Computed values

| Crystal | Symmetry | Case | Method | Remark | Result | measured |
|---|---|---|---|---|---|---|
| CdK6Te4 | P63mc, no. 186 | - | PW91 | - | computed E_gap 1.67 eV | band gap 2.51 eV (powder, optical) |
| Bi3GeSbTe7 | P3m1, no. 156 | - | rVV10 | - | electron effective mass 0.12 m_0 | - |
| ordered Ga0.75Al0.25N | P3m1, no. 156 | -0.5% biaxial strain in the (0001) plane | GFN1-xTB (tight binding) | - | volume per atom 12.7 Å³/atom | - |
| CuPb2Sn2 | Ccc2, no. 37 | - | DFT (PBEsol) | - | density of electronic states g(E) within roughly 0.2 eV on either side of the Fermi level 0.516 states/eV per atom | - |
| Hf2O8VZr | Cmmm, no. 65 | - | DFT (PBEsol) | - | density of electronic states g(E) within roughly 0.4 eV on either side of the Fermi level 0.311 states/eV per atom; spin polarization near the Fermi level 98.80 %; largest local spin magnetic moment μ_spin 0.806 μB | - |
| rutile TiO2 | P42/mnm | +0.75% biaxial strain in the (001) plane | GFN1-xTB (tight binding) | - | lowest zone-center optical phonon frequency (negative if imaginary) -173.1 cm^-1 | - |
| GePdPt3Si3 | Pm, no. 6 | - | optB88-vdW | - | density of electronic states g(E) within roughly 0.2 eV on either side of the Fermi level 0.264 states/eV per atom | - |
| ordered Ba0.5Sr0.5TiO3 | Amm2, no. 38 | +1.5% uniaxial strain along [001], other dimensions held | DFT (PBE) | doubtful | mh* (harmonic average over directions) 1.261 m_0 | - |
| Ge2SbV | R3m, no. 160 | - | RPBE | - | volume per atom 21.0 Å³/atom | - |
| tetragonal As2BaNi2 | I4/mmm, no. 139 | +2.4% uniaxial strain along [110] | DFT (PBEsol) | - | lattice constant a 4.104 Å; length of lattice vector c 11.51 Å; calculated density 6.934 g cm⁻³; average nearest-neighbor distance ⟨dNN⟩ 2.541 Å; shortest Ni–neighbor distance in the first coordination shell 2.337 Å; largest Ni–ligand distance in the first coordination shell 2.337 Å | unstrained As2BaNi2 (I4/mmm): a = 4.144, c = 11.656 Å (single crystal, 250 K, single-crystal X-ray diffraction) |
| ordered BaZr0.5Ti0.5O3 | P4/mmm, no. 123 | at 8 GPa | DFT (PBEsol) | - | volumetric strain -4.225 % | - |
| I2Mg | - | two-dimensional crystal, +0.8% uniaxial strain in its plane, at right angles to a shortest lattice vector | vdW-DF-cx | - | electron affinity 2.53 eV | - |
| C2Ge2Si3Zr | P3m1, no. 156 | - | SevenNet-0 (machine-learned potential) | doubtful: it includes the strain energy of another functional's geometry | E_form 0.08 eV/atom | - |
| wurtzite AlSb | - | +1.5% biaxial strain in the (0001) plane | MACE-MPA-0+D3(BJ) (machine-learned potential) | - | E_strain 4.505 meV atom⁻¹; average in-plane stress (tensile positive) 1.632 GPa | - |
| beta′-AgZn | - | +2% uniaxial strain along [111] | DFT (r2SCAN) | - | density of electronic states g(E) within roughly 0.2 eV on either side of the Fermi level 0.236 states/eV per atom; avg. Fermi velocity vF 15.10 10⁵ m/s; E_strain 3.343 meV atom⁻¹; stress along the uniaxial loading direction (positive for tension) 3.287 GPa | - |
| ClNi3PSn2 | R3m, no. 160 | - | PET-OMat-S (machine-learned potential) | - | volume per atom 16.8 Å³/atom | - |
| PbSeTeZn | R3m, no. 160 | - | PET-MAD-S 1.6 (machine-learned potential) | - | elastic tensor component C11 5.27 GPa; elastic tensor component C12 61.14 GPa; elastic tensor component C13 -1.85 GPa; elastic tensor component C33 14.68 GPa; elastic tensor component C44 -40.80 GPa | - |
| Sn3GeO8 | C2/m | -3% uniaxial strain along [100] | DFT (PBEsol) | - | computed Eg^dir 0.473 eV | - |
| HfO6TiZr | P3m1, no. 156 | - | DFT (PBEsol) | doubtful: it includes the strain energy of another functional's geometry | E_form -3.30 eV/atom | - |
| ordered In0.5Ga0.5S | P-3m1, no. 164 | - | rVV10 | - | computed E_gap 0.87 eV | - |
| ordered Sn0.25Ge0.75 | P-4m2, no. 115 | +1% uniaxial strain along [110] | DFT (r2SCAN) | - | density of electronic states g(E) within roughly 0.2 eV on either side of the Fermi level 0.027 states/eV per atom | - |
| Cu6Pt | R-3m, no. 166 | - | optB88-vdW | doubtful: it includes the strain energy of another functional's geometry | E_form -0.02 eV/atom | - |
| GeSe | - | two-dimensional crystal, +1.6% biaxial strain in its plane | DFT-LDA | - | computed E_gap 0.95 eV | - |
| HfWO5 | Pm | +1% biaxial strain in the (100) plane | DFT (PBE) | - | lattice constant a 3.902 Å; lattice parameter b 3.863 Å; length of lattice vector c 6.725 Å; calculated density 7.368 g cm⁻³; average nearest-neighbor distance ⟨dNN⟩ 1.911 Å; shortest W–neighbor distance in the first coordination shell 1.802 Å | - |
| GaO3Sc | Cm, no. 8 | -2.4% biaxial strain in the (010) plane | hybrid DFT (HSE06) | - | computed Eg^dir 4.856 eV | - |
| AuCuPb4Sn4 | C2, no. 5 | - | PET-OMat-S (machine-learned potential) | - | volume per atom 27.6 Å³/atom | - |
| Mg2N2Zn | P-3m1, no. 164 | - | PET-OMat-S (machine-learned potential) | without LO-TO splitting | maximum zone-center phonon frequency (no LO-TO splitting) 516 cm^-1 | - |
| antifluorite Rb2Se | Fm-3m | +1.6% biaxial strain in the (110) plane | r²SCAN+D3(BJ)-ATM | - | volume per atom 43.3 Å³/atom | unstrained Rb2Se (Fm-3m): volume 42.97 Å³/atom (diffraction) |
| ordered Ge0.5Si0.5O2 | C2, no. 5 | - | HSE03 | - | computed E_gap 5.91 eV | - |
| GaLa2O6Sc | P4/mmm, no. 123 | - | DFT (PBE) | doubtful: it includes the strain energy of another functional's geometry | E_form -2.94 eV/atom | - |
| S2Se2TaW | P-6m2, no. 187 | +3% biaxial strain in the (0001) plane, other dimensions held | r²SCAN+D3(BJ) | - | average nearest-neighbor distance ⟨dNN⟩ 2.522 Å; shortest W–neighbor distance in the first coordination shell 2.554 Å; largest W–ligand distance in the first coordination shell 2.554 Å | - |
| Si11Sn | P-4m2, no. 115 | +3% biaxial strain in the (001) plane, other dimensions held | PET-OMat-S (machine-learned potential) | - | E_strain 21.18 meV atom⁻¹; average in-plane stress (tensile positive) 4.976 GPa | - |